Calculated properties

With r²SCAN, we obtain for the (110) surface plane of Heusler AlCo2V (6.0 Å film) (remark: doubtful) a vacuum work function of 4.73 eV.
With PBEsol, we obtain for the (001) surface plane of orthorhombic ZrSi2 (zirconium silicide) [Cmcm] (7.3 Å film) a vacuum work function of 4.34 eV. Measurements on ZrSi2 (Cmcm) find a work function of 3.95 eV.
With RPBE, we obtain for the (001) surface plane of rock-salt InP [Fm-3m] (13.7 Å film) a vacuum work function of 4.52 eV. As measured, InP (zincblende, F-43m) has a work function of 4.65 eV (5e+15 carriers per cm³, 300 K, n-type, photoemission).
Calculations on the (100) surface plane of monoclinic ordered NiGe0.5Si0.5 [P21] (9.2 Å film) with PBEsol yield a vacuum work function of 4.67 eV.
Calculations on the (101) surface plane of body-centered tetragonal In (10.8 Å film) with PBE yield a vacuum work function of 3.55 eV. Measurements on In (I4/mmm) find a work function of 4.2 eV (clean surface in vacuum).
With PBEsol, we obtain for the (010) surface plane of orthorhombic Zr4CrN5 (zirconium chromium nitride) [Immm] (9.0 Å film) a vacuum work function of 2.62 eV.
Calculations on the (010) surface plane of orthorhombic HfTi2CN2 [Imm2] (8.7 Å film) with PBEsol yield a vacuum work function of 3.07 eV.
With LAK, we obtain for the (001) surface plane of FeSi-type RuSi (4.7 Å film) a vacuum work function of 4.44 eV.
With PBEsol, we obtain for a (001) film of Pt (about 10 Å thick, with Rh for the outermost Pt) a vacuum work function of 5.25 eV.
Calculations on the (100) surface of PdNiGe2 [Pmn21] (5.3 Å film) with PBEsol yield a vacuum work function of 4.44 eV.
Calculations on the (111) surface of fluorite-type CoSi2 [Fm-3m] (9.2 Å film) with WC yield a vacuum work function of 5.23 eV. Experimentally, CoSi2 (Fm-3m) has a work function of 4.4 eV.
Calculations on a (110) film of LiAg2Ge (about 9 Å thick) with PBE yield a vacuum work function of 4.20 eV.
Calculations on a thin (11-20)-oriented layer of PdAu intermetallic (about 8 Å thick, with Ag for the outermost Au) with LDA yield a vacuum work function of 5.03 eV.
With PBE, we obtain for the (010) surface plane of orthorhombic PdAuSn8 intermetallic [C222] (5.9 Å film) a vacuum work function of 4.11 eV.
With PBEsol, we obtain for the (010) surface plane of orthorhombic TaW2 intermetallic [Fmmm] (11.5 Å film) a vacuum work function of 4.86 eV.
With PBE, we obtain for the (11-20) surface plane of rhombohedral CoNiSi4 (cobalt nickel silicide) [R-3m] (3.8 Å film) a vacuum work function of 4.64 eV.
With PBEsol, we obtain for the (11-20) surface plane of rhombohedral TiNbC2 (titanium niobium carbide) [R-3m] (7.7 Å film) a vacuum work function of 3.90 eV.
With PBEsol, we obtain for the (110) surface of CuSe [F-43m] (3.8 Å film) a vacuum work function of 5.67 eV.
Calculations on the (10-10) surface plane of trigonal Ti2NbAl3 intermetallic [P-3m1] (3.9 Å film) with PBEsol yield a vacuum work function of 4.12 eV.
Calculations on the (010) surface plane of C54 TiSi2 (12.3 Å film) with PBE yield a vacuum work function of 4.58 eV. In experiments on TiSi2 (Fddd), the work function is 3.95 eV.
Calculations on the (100) surface of WFeCo2P2 [Pmn21] (5.4 Å film) with PBE yield a vacuum work function of 4.47 eV.
Calculations on the (010) surface plane of monoclinic TiPdSi2 (titanium palladium silicide) [P21/m] (7.0 Å film) with PBE yield a vacuum work function of 4.47 eV.
With r²SCAN, we obtain for the (11-20) surface plane of trigonal CoNiCu2Al6 intermetallic [P3m1] (6.1 Å film) a vacuum work function of 4.69 eV.
Calculations on the (001) surface plane of α-PdBi2 [C2/m] (5.6 Å film) with PBE yield a vacuum work function of 4.14 eV.
Calculations on a sheet of ZrSeTe [P3m1] (4 layers) with optB86b-vdW (remark: doubtful) yield a vacuum work function of 5.04 eV.
With PBEsol, we obtain for the (001) surface plane of orthorhombic ZrTi2N3 (zirconium titanium nitride) [Immm] (4.6 Å film) a vacuum work function of 3.55 eV.
With PBE, we obtain for the (010) surface plane of marcasite-type CuSe2 (6.1 Å film) a vacuum work function of 5.10 eV.
Calculations on the (010) surface of Ge2Sb2Te5 [Cm] (9.0 Å film) with optB88-vdW (remark: doubtful) yield a vacuum work function of 4.70 eV. In experiments on Ge2Sb2Te5 (metastable rock salt, Fm-3m), the work function is 5.1 eV (film, (111) face, laser photoemission).
With PBE, we obtain for a thin (010)-oriented layer of IrNiSi2 (iridium nickel silicide) (about 12 Å thick (on the ordered crystal's own axes), with Pt for the outermost Ir) a vacuum work function of 4.62 eV.
Calculations on the (100) surface plane of ε-SnCu3 [Pmmn] (6.4 Å film) with PBE yield a vacuum work function of 4.50 eV.
Calculations on the (110) surface of Ru2GaAl [P4/mmm] (6.3 Å film) with WC yield a vacuum work function of 4.76 eV.
With PBEsol, we obtain for the (100) surface of rutile CrO2 [P42/mnm] (11.0 Å film) a vacuum work function of 6.00 eV.